Simulation summary

formula, symmetry, case, functional, remark, result, measured
tetragonal LiGaS₂, P4̄m2, -, PBEsol+SOC, doubtful, harmonic mean of the directional hole effective masses 0.688 m_e, -
LiHSe, R3m, -, r²SCAN, doubtful: it relaxed to a cell whose proportions differ from the given one's by over 8%, calculated E_gap 3.5 eV, -
tetragonal BaTeSe₂, P4mm, (001)-plane biaxial strain: -2%, r²SCAN, -, perpendicular strain ε⊥ along the (001) normal 0.778 %, -
hexagonal WSSe, P6̄m2, -, HSE06+D3, without LO-TO splitting, maximum zone-center phonon frequency (no LO-TO splitting) 448 cm^-1, "WSSe (Janus 2H-type monolayer, P3m1): highest zone-centre phonon = 420 cm⁻¹ (monolayer, 298 K, Raman)"
rhombohedral PbCdSe₂, R3̄m, uniaxially strained by +2% along [0001], evGW0@r2SCAN, -, calculated E_gap 0.9 eV, -
AlRu2B2, P4/mbm, -, r²SCAN, -, atomic volume 10 A^3/atom, -
tetragonal RbIn₂IBr₂, I4/mmm, -, r²SCAN, -, atomic volume 41 A^3/atom, -
monoclinic HfZrO₄, Pc, (001)-plane biaxial strain: -0.5%, r²SCAN, -, energy relative to the unstrained structure 0.768 meV atom⁻¹; mean biaxial stress (tension positive) -2.200 GPa, -
tetragonal CdHgS₂, P4̄m2, at a pressure of 2 GPa, CHGNet 0.3.0 (machine-learned potential), without LO-TO splitting, maximum zone-center phonon frequency (no LO-TO splitting) 302 cm^-1, -
tetragonal RbKLi₂S₂, P4mm, -, PET-OMat-S+D3(BJ) (machine-learned potential), -, atomic volume 22 A^3/atom, -
rhombohedral InAl₄As₄P, R3m, -, PET-MAD-S 1.6+D3(BJ) (machine-learned potential), -, modulus of rigidity (Hill average) 37.80 GPa; Young's modulus E in the Hill approximation 95.89 GPa; C11 125.8 GPa; C12 44.19 GPa; C13 35.04 GPa; C33 141.3 GPa, -
rhombohedral Zr₃Bi₂, R3̄m, -, GGA-PBEsol, -, atomic volume 25 A^3/atom, -